Calculated properties

1. K2Na2TeS [P4mm]: r2SCAN+rVV10 cell volume per atom 29.7 Å^3/atom
2. SrPdPt4 [P-6m2]: r2SCAN meta-GGA cell volume per atom 18.6 Å^3/atom
3. LiBaTe2 [P4/nmm]: r2SCAN+rVV10 cell volume per atom 31.4 Å^3/atom
4. Sr3Zn8In3 [Immm]: r2SCAN meta-GGA cell volume per atom 21.9 Å^3/atom
5. YTa6Sn6 [P6/mmm]: r2SCAN meta-GGA cell volume per atom 21.1 Å^3/atom
6. RbPu(SO4)2 [P2/c]: r2SCAN meta-GGA cell volume per atom 15.5 Å^3/atom
7. Nb2W [Fmmm]: r2SCAN meta-GGA cell volume per atom 17.2 Å^3/atom
8. Y2NiPd [P2_1/m]: r2SCAN meta-GGA cell volume per atom 21.2 Å^3/atom
9. C18H12CuN6S4 [P-1]: r2SCAN+rVV10 cell volume per atom 12.3 Å^3/atom [experiment: volume = 12.68 Å³/atom (100 K, diffraction)]
10. MoNi5Pt6 [Immm]: r2SCAN meta-GGA cell volume per atom 13.4 Å^3/atom
11. CaAgAu4In2 [R-3m]: r2SCAN meta-GGA cell volume per atom 20.6 Å^3/atom
12. Sc6Ge2AsTe3 [C2/m]: r2SCAN meta-GGA cell volume per atom 23.2 Å^3/atom
13. Y4Ga2Sn5 [P2/m]: r2SCAN meta-GGA cell volume per atom 25.2 Å^3/atom
14. LaNiI [P-3m1]: r2SCAN+rVV10 cell volume per atom 29.4 Å^3/atom
15. K3ErTm2Se6 [C2/m]: r2SCAN+rVV10 cell volume per atom 27.7 Å^3/atom
16. Tl3NpF7 [Cm]: r2SCAN meta-GGA cell volume per atom 20.3 Å^3/atom